Computed values

crystal	symmetry	system	experimental value	method	remark	calculated band gap [eV]
scandium oxide	R-3c, #167	-	Sc2O3 (Ia-3): band gap 6.0 eV (approximate)	DFT-HSE06	-	5.98
AgRhO2(10-10) surface	P6_3/mmc, #194	10.6 Å thin film	AgRhO2 (R-3m): optical gap 1.7 eV (the onset of absorption, at an unstated temperature, by diffuse reflectance, on a powder in KBr)	PW91	doubtful: the gap is so narrow that the bands may be crossed or inverted	0.11
α-germanium monosulfide	-	sheet, layer count 3	GeS (Pnma): band gap 1.6 eV (nanostructure, 60 layers, absorption edge)	GLLB-SC	-	2.37
ordered Sn0.5Ge0.5O2	P2_1/c, #14	-	-	HSE06@PBE	-	2.46
ordered Mg0.5Zn0.5O	Pmc2_1, #26	-	Mg0.5Zn0.5O (alloy, P63mc): band gap 4.5 eV (film)	DFT (LDA)	-	2.13
Hg2MgS2Se(1 0 0) surface	I-4m2, #119	6.3 Å thin film	-	HSE03	-	1.71
Zn3STe2(1 0 0) surface	I-4m2, #119	6.3 Å thin film	-	DFT-HSE06	-	2.30
ordered In0.5Ga0.5S0.5Se0.5	P3m1, #156	sheet, layer count 4	-	PBE+D3(BJ)	-	0.85